Er2(C2O4)(HPO3)2·4H2O (P-1): calculated and measured properties

Volume: calculated: r2SCAN 10.12 Å³/atom | expt.: 10.39 Å³/atom (293 K, diffraction)